First-principles data

crystal; symmetry; case; method; remark; mean atomic volume [Å³ per atom]; observed
NbZrCAs; No. 164; +1.2% isotropic strain within the (101̄0) plane; PET-OMAD-S (machine-learned potential); -; 15.2; -
Ta-Co-Ni-Al compound Ta₃Co₇NiAl; No. 156; -; HSEsol; doubtful: the cell isn't fully relaxed; 12.8; -
vanadium iridium nickel silicide (V₂IrNi₂Si₄); No. 156; +2% [0001] uniaxial strain; DFT-PBEsol; -; 14.2; -
Mg-La-Sn compound Mg₂La₃Sn; No. 65; +1.2% [010] uniaxial strain; DFT-r2SCAN; -; 31.3; -
MnCsOSe; No. 129; -; PET-OMat-S (machine-learned potential); not the ground state; 27.4; -
Hg₄PbSeTe₄; No. 44; -; DFT-HSE06; -; 36.4; -
tantalum niobium nitride (TaNbN₂); No. 164; -0.75% isotropic strain within the (112̄0) plane; DFT-r2SCAN; -; 10.7; -
Zr-Rh compound ZrRh₈; No. 139; -; DFT-PBEsol; -; 14.2; -
Cs-Au-Bi compound Cs₂AuBi; No. 63; -1.5% isotropic strain within the (100) plane; MACE-MPA-0 (machine-learned potential); -; 45.1; -
Ge₂STe; No. 122; -; DFT-PBEsol; -; 23.8; -
C₁₆H₂₂Br₆F₂N₂Sn; No. 2; -; PET-MAD-S 1.6+D3(BJ) (machine-learned potential); -; 12.4; volume = 12.91 Å³/atom (296 K, diffraction)
W2C; P-31m; -1% biaxial strain in the (11-20) plane; DFT-PBEsol; -; 12.2; -
titanium oxide (TiO); No. 216; -; DFT-r2SCAN; -; 12.3; TiO (Fm-3m): volume = 9.89 Å³/atom (diffraction)
Hf2PtNiSi2; R3m; -; PET-OMat-S (machine-learned potential); -; 17.4; -
Ru-Co compound Ru₇Co; No. 225; +0.8% isotropic strain within the (001) plane; DFT-HSE06; -; 13.0; -
LiCo2Si; Fm-3m; -; SevenNet-0 (machine-learned potential); -; 10.3; -
iron chromium oxide (Fe₂Cr₃O₁₂); No. 14; -; r²SCAN+rVV10; not the ground state; 13.7; -
Ag-Ni-Cu-Al compound Ag₂NiCuAl₆; No. 38; -; DFT-PBEsol; -; 14.9; -
lithium silver aluminum selenide (LiAgAl₂Se₄); No. 82; -; r²SCAN+D3(BJ); -; 23.4; -
Sr-Ni-Zn-Ga compound Sr₂Ni₃ZnGa₄; No. 115; -; PET-OMat-S (machine-learned potential); -; 18.7; -
gold antimonide (AuSb); No. 11; -; WC; doubtful: it relaxed to a cell whose proportions differ from the given one's by over 8%; 22.2; -
indium copper aluminum germanide (In₃CuAl₃Ge₂); No. 189; -; MACE-MPA-0 (machine-learned potential); -; 20.1; -
Al₃InSbAs₃; No. 156; -1% isotropic strain within the (0001) plane; DFT-r2SCAN; -; 25.4; -
1T'-TaTe2; C2/m; at 1.5 GPa; r²SCAN+D3(BJ); -; 25.6; TaTe2 (C2/m) at ambient pressure: volume = 26.32 Å³/atom (diffraction)